DFT results

NiAuSn (space group I4/mmm, no. 139), uniaxial strain ∥ [100]: +1.5%, transverse dimensions constant
functional: HISS+SOC
computed band gap: 0.00 eV

ScAlRh2 (space group Immm, no. 71)
functional: PBEsol
cell volume per atom: 14.6 Å³ per atom

Zr4SnC2Se (space group P-6m2)
functional: PBEsol
formation energy: -1.11 eV/atom

Cs2MgI2Br2 (space group I4/mmm, no. 139)
functional: PET-OMAD-S (machine-learned potential)
shear modulus (VRH average): 5.26 GPa
Hill Young's modulus EH: 14.07 GPa
c11: 29.74 GPa
c12: 10.68 GPa
c13: 6.55 GPa
c33: 24.45 GPa

L12 Pt3Cd, lattice fixed to that of Pt3Ag
functional: r2SCAN
remark: doubtful: differences from other cells or methods may come from unequal k-meshes, smearings or other settings; without LO-TO splitting
highest Γ-point phonon frequency: 201 cm⁻¹

HfNbAg (space group P4/nmm, no. 129)
functional: mBEEF
formation energy: -0.11 eV/atom

Ga2Al2B3As7 (space group I-4m2)
functional: PBEsol
K0: 92 GPa

Zr3NiO (space group Cmcm, no. 63)
functional: WC
electronic DOS in a window of about ±0.2 eV centered on the Fermi energy: 0.697 states/eV per atom

Cd4SSe2Te (space group Pmm2, no. 25)
functional: PET-OMAD-S (machine-learned potential)
shear modulus (VRH average): 14.76 GPa
Hill Young's modulus EH: 40.31 GPa
Poisson's ratio (Voigt–Reuss–Hill average): 0.366
vL (polycrystal): 3.542 km/s
vt (polycrystal): 1.630 km/s
Debye temperature from elastic wave velocities: 178.6 K

Sc2MoZn5 (space group I4mm, no. 107)
functional: PBEsol
K0: 106 GPa

RbYLuF7 (space group Amm2, no. 38)
functional: r2SCAN
me*: 0.57 m0

Zn2ZrTiN4 (space group P2/m, no. 10)
functional: HSE06
average nearest-neighbor distance around Zn (CN = 6): 2.250 angstrom

HfCr2 (space group Fd-3m, no. 227)
functional: MACE-MPA-0 (machine-learned potential)
lowest q = 0 optical phonon frequency ν_opt (minus sign if imaginary): 140.0 cm⁻¹

K2ScSbTe4 (space group P2/m)
functional: PBEsol
shear modulus (VRH average): 18.24 GPa
Hill Young's modulus EH: 45.70 GPa
Poisson's ratio (Voigt–Reuss–Hill average): 0.253
vL (polycrystal): 3.410 km/s
vt (polycrystal): 1.962 km/s
Debye temperature from elastic wave velocities: 202.0 K

Ba2Zn2Al (space group Immm, no. 71)
functional: PET-MAD-S 1.6 (machine-learned potential)
cell volume per atom: 30.0 Å³ per atom

scheelite scandium vanadate
functional: vdW-DF2
cell volume per atom: 11.2 Å³ per atom
experiment: ScVO4 (I41/amd): volume 11.79 Å³/atom (296 K, diffraction)

Au3BiSe4 (space group I-42m, no. 121)
functional: HSE06
formation energy: 0.03 eV/atom

Hf3Pt2SSe9 (space group P3m1, no. 156), uniaxial strain ε = +1% along [1-100]
functional: r2SCAN+rVV10
computed min. direct gap: 1.200 eV

AsBi3P2 (space group Cm, no. 8)
functional: rVV10
cell volume per atom: 29.5 Å³ per atom

La4As (space group Pm-3m, no. 221)
functional: PBEsol
lowest q = 0 optical phonon frequency ν_opt (minus sign if imaginary): 35.76 cm⁻¹

CaSiTeO6 (space group P-6c2, no. 188), uniaxial strain ε = +4.5% along [0001]
functional: PBEsol
static dielectric constant κ: 10.3

RbZnP (space group P63/mmc)
functional: PBEsol
remark: without LO-TO splitting
highest Γ-point phonon frequency: 319 cm⁻¹

AgCNS (space group C2/c, no. 15)
functional: HSE06
computed band gap: 3.54 eV
experiment: AgCNS (C2/c): band gap 3.4 eV (powder, nanostructure, diffuse reflectance)

ScYS3 (space group R3c, no. 161)
functional: PBEsol
computed band gap: 1.86 eV

Cu3VO3Te (space group R3m, no. 160)
functional: PBEsol
remark: without LO-TO splitting
highest Γ-point phonon frequency: 718 cm⁻¹

Sb2SSeTe (space group P21/m), +1% biaxial strain in the (010) plane
functional: r2SCAN+D3(BJ)
maximum first-shell bond length around antimony: 3.214 angstrom
out-of-plane strain normal to (010): -0.301 %

CaAu4Sb2 (space group R-3m, no. 166)
functional: PET-OMAD-S (machine-learned potential)
K0: 65 GPa

Ga4N2PAs (space group R3m, no. 160)
functional: MACE-MPA-0 (machine-learned potential)
remark: without LO-TO splitting
highest Γ-point phonon frequency: 438 cm⁻¹

AgYSn2 (space group P4/mmm)
functional: LDA
remark: doubtful
⟨vF⟩: 6.436 10⁵ m/s

BeO (space group P42/mnm), +4.5% uniaxial strain along [100], other dimensions held
functional: r2SCAN
E_strain: 15.26 meV atom⁻¹
applied uniaxial stress (σ > 0 for tension): 14.92 GPa

CsCo2P2 (space group I4/mmm, no. 139), uniaxial strain ε = -1.6% along [001]
functional: PBEsol
lowest q = 0 optical phonon frequency ν_opt (minus sign if imaginary): 79.51 cm⁻¹

Sr3GeO (space group Pm-3m, no. 221), lattice fixed to that of Ca3GeO
functional: r2SCAN
electronic DOS in a window of about ±0.2 eV centered on the Fermi energy: 0.025 states/eV per atom